r²SCAN run on La4Cu2AuGe (#25) finished: electronic density of states near the Fermi level (within about 0.4 eV) = 0.979 states/eV per atom, highest phonon frequency at q = 0 for the cell used in the calculation = 152.2 cm^-1
DD-RSH-CAM run on α-quartz GeO2, (0001) biaxial strain, ε∥ = +3%, ε⊥ = 0 finished: computed direct gap Eg,dir = 8.066 eV; vs experiment: unstrained GeO2 (hexagonal, quartz type, P3121): band gap 6.6 eV
HSE06 run on Al4BAs5 (#160) (remark: doubtful: it includes the strain energy of another functional's geometry) finished: E_f = -0.38 eV atom⁻¹
mBEEF run on AlB2-type MgB2 (#191), -3% uniaxial strain parallel to [11-20] finished: electronic density of states near the Fermi level (within about 0.2 eV) = 0.207 states/eV per atom, Fermi velocity averaged over the Fermi surface = 8.799 10⁵ m/s, σ (uniaxial, tension positive) = -11.94 GPa
PET-OMAD-S (machine-learned potential) run on Au2AgZn (#123), at a pressure of 16 GPa (remark: without LO-TO splitting) finished: highest phonon wavenumber at q = 0 (without LO–TO splitting) = 226 cm^-1
HSE06 run on Ca2SnTe2Se (#12) finished: ΔE_mix vs. P-3m1 Ca2SnTe3 and P-3m1 Ca2SnSe3 = 32.75 meV atom⁻¹
LDA run on wurtzite CdSe, (10-10) biaxial strain, ε∥ = +2%, ε⊥ = 0 finished: computed E_gap = 0.28 eV; vs experiment: unstrained CdSe (hexagonal, P63mc): band gap 1.7 eV
HSE06 run on MgSc2Ta (#65) finished: electronic density of states near the Fermi level (within about 0.2 eV) = 0.774 states/eV per atom, Fermi velocity averaged over the Fermi surface = 2.924 10⁵ m/s
PBEsol run on HfGaSe (#129) finished: basal-plane resistivity scaling figure of merit (ρ0λ) = 11.58 10⁻¹⁶ Ω m², product of resistivity and electron mean free path along the c direction = 39.84 10⁻¹⁶ Ω m², polycrystalline Poisson's ratio ν (Hill average) = 0.306
PBEsol0 run on Ca4BiTe2Br (I4/mmm) finished: computed direct gap Eg,dir = 2.316 eV
LDA run on LiMgPtSn (#216) finished: E_f = -0.71 eV atom⁻¹
PBEsol run on NaInO2 (#122) (remark: doubtful: it relaxed to a cell whose proportions differ from the given one's by over 8%) finished: average volume per atom = 15.7 Å³/atom
r²SCAN run on MgCuF4 (P21/c), on the lattice of MgAgF4 finished: maximum local spin moment = 0.788 μ_B
HSE06 run on In3AlAsSb3 (#8) finished: computed E_gap = 0.40 eV
B3PW91 run on Al2WO6 (#162), at a pressure of 5 GPa finished: computed direct gap Eg,dir = 4.638 eV
PBEsol run on Nb2WMo (Cmm2) finished: lowest Γ-point phonon frequency excluding acoustic modes (imaginary reported as negative) = 96.59 cm^-1, dimensionless electron–phonon coupling λel-ph = 0.327, mean free path of electrons at 300 K = 11.90 nm
PBEsol run on Ga3Al3N2As4 (#156), using the In3Al3N2As4 cell parameters (remark: without LO-TO splitting) finished: highest phonon wavenumber at q = 0 (without LO–TO splitting) = 632 cm^-1
GW (G0W0 from r2SCAN) run on MgSnCl6 (#148) finished: computed direct gap Eg,dir = 4.825 eV
M06-HF run on RbRhTe2 (#166), using the KRhTe2 cell parameters finished: computed direct gap Eg,dir = 5.608 eV
rVV10 run on PbHgS2 (#12) finished: E_f = -0.38 eV atom⁻¹
r2SCAN+rVV10 run on Nb3Pd2 (#139) finished: average volume per atom = 16.4 Å³/atom
LDA run on Hf2VIrO8 (#35) (remark: doubtful: the gap is so narrow that the bands may be crossed or inverted) finished: computed direct gap Eg,dir = 0.137 eV
M05 run on AlBN2 (Pmc21), at 2 GPa finished: computed E_gap = 6.53 eV
r2SCAN-L run on Ta3B4 (#71) finished: average volume per atom = 10.4 Å³/atom; vs experiment: volume 10.30 Å³/atom (diffraction)